{"compound": "1T-PtS2", "space_group": "P-3m1", "system": "two-dimensional (2D) nanosheet, 1L", "method": "DFT-LDA", "CBM depth below vacuum [eV]": 4.86}
{"compound": "GaS", "space_group": "R-3m", "system": "sheet, 2 layers", "method": "PBE+D3", "CBM depth below vacuum [eV]": 3.97}
{"compound": "AlGa2In2P5", "space_group": "R3m", "system": "(11-20) slab, d_slab = 7.9 Å", "method": "DFT-LDA", "CBM depth below vacuum [eV]": 4.35}
{"compound": "ordered In0.6Al0.4As", "space_group": "R3m", "system": "(11-20) slab, d_slab = 4.2 Å", "method": "HSE03", "CBM depth below vacuum [eV]": 3.45}
{"compound": "LiBO2", "space_group": "I-42d", "system": "(110) surface, 7.4 Å film", "method": "PW91", "CBM depth below vacuum [eV]": 1.13}
{"compound": "R8 Si", "space_group": "R-3", "system": "(11-20) slab, 7.1 Å slab, dangling bonds saturated with H", "method": "DFT-LDA", "CBM depth below vacuum [eV]": 3.65}
{"compound": "monoclinic Ga2O3", "system": "(100) slab, d_slab = 18.2 Å", "observed": "electron affinity 4 eV (single crystal, (100) face, photoemission spectroscopy)", "method": "PW91", "CBM depth below vacuum [eV]": 5.19}
{"compound": "BiK2SbTe4", "space_group": "C2/m", "system": "(010) slab, d_slab = 8.9 Å", "method": "DFT (PBEsol)", "CBM depth below vacuum [eV]": 3.20}
{"compound": "zinc-blende InN", "system": "(110) slab, d_slab = 5.4 Å", "observed": "InN (P63mc): electron affinity 5.8 eV (approximate)", "method": "TPSS", "CBM depth below vacuum [eV]": 4.39}
{"compound": "LiCl", "space_group": "P63mc", "system": "(11-20) surface, 7.9 Å film", "method": "HSE06+D3(BJ)", "CBM depth below vacuum [eV]": 1.46}
{"compound": "ordered Cd0.5Zn0.5O", "space_group": "R3m", "system": "(11-20) slab, d_slab = 10.1 Å", "method": "DFT (PBE)", "CBM depth below vacuum [eV]": 4.96}
{"compound": "rock-salt SrTe", "system": "(110) slab, d_slab = 4.8 Å", "observed": "SrTe (Fm-3m): electron affinity 2.4 eV (temperature dependence of conductivity and thermionic emission)", "method": "HSE06+D3(BJ)", "CBM depth below vacuum [eV]": 2.21}
{"compound": "ordered SnS0.5Se1.5", "space_group": "Cm", "system": "two-dimensional (2D) nanosheet, 1L", "method": "TPSS", "remark": "doubtful", "CBM depth below vacuum [eV]": 5.17}
{"compound": "ordered In0.8Ga0.2Sb", "space_group": "Imm2", "system": "(100) slab, d_slab = 4.6 Å", "method": "PW91", "CBM depth below vacuum [eV]": 3.55}
{"compound": "MgTiO3", "system": "neutral Mg-on-Ti antisite in a sheet, 30-atom cell", "method": "HSE06 hybrid DFT", "remark": "doubtful", "CBM depth below vacuum [eV]": 4.73}
{"compound": "chalcopyrite BeSiN2", "system": "(110) slab, d_slab = 8.6 Å", "method": "RPBE", "CBM depth below vacuum [eV]": 3.35}
{"compound": "GeSb2STe3", "space_group": "R3m", "system": "two-dimensional (2D) nanosheet, 1L", "method": "HSE06 hybrid DFT", "remark": "doubtful", "CBM depth below vacuum [eV]": 5.10}
{"compound": "MgZnBr4", "space_group": "C2/m", "system": "sheet, 1 layer", "method": "PBEsol+D3(BJ)", "CBM depth below vacuum [eV]": 3.70}
{"compound": "Cd2Ba3As4", "space_group": "C2/m", "system": "(010) slab, d_slab = 4.7 Å", "method": "RPBE", "CBM depth below vacuum [eV]": 1.65}
{"compound": "rutile-type SiO2", "system": "(110) slab, d_slab = 12.0 Å", "observed": "SiO2 (amorphous): electron affinity 0.9 eV (298 K)", "method": "DFT (PBE)", "CBM depth below vacuum [eV]": 4.03}
{"compound": "ordered MgS0.5Se0.5", "space_group": "P3m1", "system": "(11-20) slab, d_slab = 12.5 Å", "method": "r2SCAN+D3(BJ)", "CBM depth below vacuum [eV]": 3.03}
{"compound": "Sb2Se2Te", "space_group": "R3m", "system": "two-dimensional (2D) nanosheet, 2-layer", "method": "PBE+D3(BJ)", "remark": "doubtful", "CBM depth below vacuum [eV]": 4.22}
{"compound": "portlandite CaH2O2", "system": "two-dimensional (2D) nanosheet, 2-layer", "method": "HSE06@PBE", "CBM depth below vacuum [eV]": 0.88}
{"compound": "Ta2O5", "system": "(010) surface slab, thickness: approx. 13 Å", "method": "DFT (PBEsol)", "CBM depth below vacuum [eV]": 4.75}